Computed values

Compound	Space group	Theory	V/N [Å³ per atom]	experiment
Ni2Sc	Fd-3m	HSEsol	13.0	volume = 13.72 Å³/atom (diffraction)
AuNb8	I4/mmm	GFN1-xTB (tight binding)	18.0	-
Si4CSn3	R3m	r²SCAN	23.1	-
Al2CoPd2MnTi2	P-4m2	N12	13.4	-
NiMgO2	Pmmm	HSE	9.1	-
NiCo3Ru2	Pm	GGA-PBEsol	11.4	-
Ti2ZrS3Se3	Cm	rev-vdW-DF2	21.5	-
Sn3HfS6Se2	P3m1	PET-OMAD-S+D3(BJ) (machine-learned potential)	21.7	-
NiCoZn2Cr2	Amm2	r²SCAN	11.6	-
Li8AuCu	I41/a	HSE	16.3	-
PbO2	Pnma	r²SCAN	13.4	PbO2 (P42/mnm): volume = 13.87 Å³/atom (diffraction)
NbYN2	P-6m2	GGA-PBEsol	12.0	-